Computed values

SnGeS2Se2 in Pm, +1.6% uniaxial strain along [001]; DFT-LDA (remark: without LO-TO splitting); maximum zone-center phonon frequency (no LO-TO splitting): 328 cm-1
trigonal tellurium, (0001) biaxial strain, ε = +1.5%; PBE+D3(BJ) (remark: without LO-TO splitting); maximum zone-center phonon frequency (no LO-TO splitting): 129 cm-1; vs observed: unstrained Te (trigonal, P3121): highest zone-centre phonon = 140 cm⁻¹ (300 K, Raman scattering)